Benchmark for C14H20O2S (P1)

Volume. In the lab it is 9.97 Å³/atom (296 K, diffraction). Calculations give 8.93 Å³/atom with r2SCAN+rVV10.